crystal, symmetry, functional, atomic volume [Å³/atom], measured
AgAu₂, P3̄m1, PBEsol+D3(BJ), 16.4, -
Hg₃Li, P6₃/mmc, MACE-MPA-0 (machine-learned potential), 22.5, -
NbTa₂C₃, Immm, PET-OMat-S (machine-learned potential), 11.3, -
HfSi2N4, Pm, GGA-PBEsol, 12.1, -
wurtzite SiGe, -, GGA-PBE, 22.1, -
clinoenstatite-type MgGeO₃, -, GGA-PBEsol, 11.0, "volume = 10.88 Å³/atom (293 K, diffraction)"
SnSiO₄, C2, SevenNet-l3i5 (machine-learned potential), 18.5, -
NbTiHf₂O₈, I4̄m2, GGA-PBEsol, 10.2, -
AlIn₂NSb₂, P3m1, GGA-PBEsol, 25.6, -
Co10AgPd3, Pm, GGA-PBE, 12.5, -
Al2SbAs, P-4m2, PBE+D3, 26.3, -
PbGeCSi, R3m, PET-OMat-S (machine-learned potential), 20.5, -
AlTaO4, Cmc21, SevenNet-l3i5 (machine-learned potential), 12.2, AlTaO4 (C2/m): volume = 11.73 Å³/atom (diffraction)
SnSi₂Ge₃, I4̄m2, GGA-PBEsol, 23.6, -
ilmenite-type TiZnO₃, R3̄, r²SCAN, 10.3, -
Ti₂TaGe₂Si₄, P2, SevenNet-l3i5 (machine-learned potential), 15.0, -
TiZrGe₂O₈, Immm, r²SCAN, 10.5, -
LaPdGa3, I-4m2, LDA, 18.7, -
Hg₂ZnCd₉S₁₂, Cm, PET-OMat-S (machine-learned potential), 25.8, -
SnCdS₂, R3m, PET-OMat-S+D3(BJ) (machine-learned potential), 27.4, -
InCdBa₃Sb₄, Cm, GGA-PBE, 36.5, -
Si₅GeN₈, R3̄m, GGA-PBEsol, 8.6, -
Ga3AlAs2PSb, Pm, GFN1-xTB (tight binding), 24.1, -
GeSi₅, P3m1, PET-OMAD-S (machine-learned potential), 20.4, -
Pb₃SnSe₄, Pm3̄m, GGA-PBEsol, 27.8, -
L12 Pt₃Zn, Pm3̄m, PET-OMat-S (machine-learned potential), 15.1, volume = 14.75 Å³/atom (diffraction)
Pb3SiGe2Cl18, R32, PBE+D3(BJ), 30.1, -
zinc-blende AlP, F-43m, WC, 20.5, -
Pd₂Pt₃, R3̄m, MACE-MPA-0 (machine-learned potential), 15.5, -
antiperovskite PbSr₃O, Pm3̄m, MS2, 27.8, volume = 27.32 Å³/atom (diffraction)
MgCaO₄, P2₁/c, GGA-PBEsol, 11.1, -
Sn₄PbSe₅, I4/mmm, GGA-PBE, 28.2, -